r²SCAN run on ZrAgAl2 (space group P4/mmm, no. 123) finished: atomic volume = 17.6 Å^3/atom
HSE06 run on CaZr2Ir2 (space group I4/mmm, no. 139) finished: atomic volume = 22.3 Å^3/atom
r²SCAN run on Sn3Be3Se4Te2 (space group P3m1, no. 156) finished: atomic volume = 28.9 Å^3/atom
r²SCAN run on Ti2ZnSn (space group P4/mmm, no. 123) finished: atomic volume = 17.0 Å^3/atom
MACE-MPA-0+D3(BJ) (machine-learned potential) run on pyroxene-type BiGaO3 finished: atomic volume = 14.1 Å^3/atom
MS1 run on Ca2PdZnP2 (space group P-6m2, no. 187) finished: atomic volume = 20.4 Å^3/atom
SevenNet-0 (machine-learned potential) run on La3NiAl5 (space group P-62m) finished: atomic volume = 22.7 Å^3/atom
PBEsol run on KRb2P (space group Fm-3m, no. 225) finished: atomic volume = 33.9 Å^3/atom
LDA run on Ba2CaSnTe4 (space group P2/m, no. 10) finished: atomic volume = 35.3 Å^3/atom
PBEsol run on Pb5Se4Te (space group R-3m, no. 166), (0001)-plane biaxial strain: +2% finished: atomic volume = 29.9 Å^3/atom
r2SCAN+rVV10 run on Na4GaI3Cl2 (space group Cm, no. 8) finished: atomic volume = 29.0 Å^3/atom
r2SCAN+rVV10 run on LaPd2Al3 (space group P6/mmm, no. 191) finished: atomic volume = 18.4 Å^3/atom [observed: volume = 18.51 Å³/atom (diffraction)]
PBEsol run on TaVAl (space group Imma, no. 74) finished: atomic volume = 15.1 Å^3/atom
LDA run on Y2RuMg (space group P4/mmm, no. 123) finished: atomic volume = 22.5 Å^3/atom
r²SCAN run on BaCu3O4 (space group Cmmm) finished: atomic volume = 14.9 Å^3/atom [observed: volume = 14.80 Å³/atom (diffraction)]
B3LYP run on KCoO2 (space group P4/nmm, no. 129), (001)-plane biaxial strain: +1% (remark: not the ground state) finished: atomic volume = 15.1 Å^3/atom [observed: unstrained KCoO2 (P4/nmm): volume = 14.36 Å³/atom (diffraction)]
PBEsol run on Sr2YAgSe4 (space group P2/m, no. 10) finished: atomic volume = 26.2 Å^3/atom
r²SCAN run on Ca6ZrSe8 (space group Fm-3m, no. 225) finished: atomic volume = 27.2 Å^3/atom
r2SCAN-L run on HfTi2N (space group Cmmm, no. 65) finished: atomic volume = 14.8 Å^3/atom
PET-OMat-S (machine-learned potential) run on cubic aluminum phosphide finished: atomic volume = 20.9 Å^3/atom
HSE06 run on Mg2Hg2Te3Se (space group Fmm2) finished: atomic volume = 32.7 Å^3/atom
LDA run on wurtzite mercury sulfide (space group P63mc, no. 186) finished: atomic volume = 24.7 Å^3/atom [observed: HgS (F-43m): volume = 25.05 Å³/atom (diffraction)]
HSE06 run on 2H-silicon, (11-20)-plane biaxial strain: +2% finished: atomic volume = 20.7 Å^3/atom [observed: unstrained Si (Fd-3m): volume = 20.02 Å³/atom (300 K, diffraction)]
rVV10+SOC run on fluorite-type platinum dialuminide (space group Fm-3m, no. 225), under uniaxial strain of +1.2% in the [111] direction finished: atomic volume = 17.8 Å^3/atom [observed: unstrained PtAl2 (Fm-3m): volume = 17.20 Å³/atom (diffraction)]
BEEF-vdW run on Li2TlI3 (space group P-4m2, no. 115), at a pressure of 4 GPa finished: atomic volume = 30.3 Å^3/atom
HSE06 run on NbVF6 (space group I4/mmm, no. 139), (001)-plane biaxial strain: +3% finished: atomic volume = 17.5 Å^3/atom
PET-OMat-S (machine-learned potential) run on Cs2LiGaCl6 (space group P-3m1) finished: atomic volume = 29.4 Å^3/atom
PBEsol run on LaRuNi (space group Imma, no. 74) finished: atomic volume = 17.0 Å^3/atom
PET-OMAD-S (machine-learned potential) run on TaSi5C6 (space group P3m1, no. 156) finished: atomic volume = 11.0 Å^3/atom
GAM run on TaPtCuZn (space group F-43m, no. 216) finished: atomic volume = 15.1 Å^3/atom
vdW-DF2 run on La3AuZn2 (space group P4/mmm, no. 123) finished: atomic volume = 29.3 Å^3/atom
PET-OMat-S+D3(BJ) (machine-learned potential) run on YScIn2N4 (space group P2/m), +2.4% biaxial strain in the (001) plane finished: atomic volume = 13.2 Å^3/atom